Simulation summary

AsB₂In₂N₃ (No. 160), pressurized to 1 GPa by rev-vdW-DF2 → lattice parameter a 2.885 angstrom, unit-cell parameter c 40.73 angstrom, density 6.250 g/cm^3, mean nearest-neighbour distance 1.825 angstrom, average distance from the In site to its first coordination shell 2.118 angstrom
GeSi2N4 (P21/m), +0.8% biaxial strain in the (001) plane by DFT-PBE → mean atomic volume 11.4 Å³/atom
LaNaO₆Ti₂ (No. 121) by DFT-PBE (remark: doubtful: it includes the strain energy of another functional's geometry) → heat of formation -3.00 eV per atom
Sn (No. 206) by DFT (r2SCAN) → density 6.120 g/cm^3, mean nearest-neighbour distance 2.836 angstrom, lattice parameter a 8.018 angstrom, minimum nearest-neighbour distance for Sn 2.836 angstrom; vs measured: Sn (white tin, I41/amd): density 7.28 g/cm³ (293 K)
MgS₄Sc₂ thiospinel, -3% equibiaxial strain in (001) by PET-OMat-S (machine-learned potential) → mean atomic volume 21.3 Å³/atom; vs measured: unstrained MgS4Sc2 (Fd-3m): volume 21.43 Å³/atom (diffraction)
CdO₆Sn₂Zn (No. 146), -1.5% equibiaxial strain in (101̄0) by DFT-PBEsol (remark: doubtful) → hole effective mass mh* harmonically averaged over directions 2.947 mₑ
ordered Sn₀.₁₂₅Si₀.₈₇₅C (No. 6), +1.5% equibiaxial strain in (001) by HSE06@PBE → theoretical energy gap 2.57 eV
CaInP₂Rb (No. 115) by DFT-PBEsol (remark: doubtful) → hole effective mass mh* harmonically averaged over directions 3.685 mₑ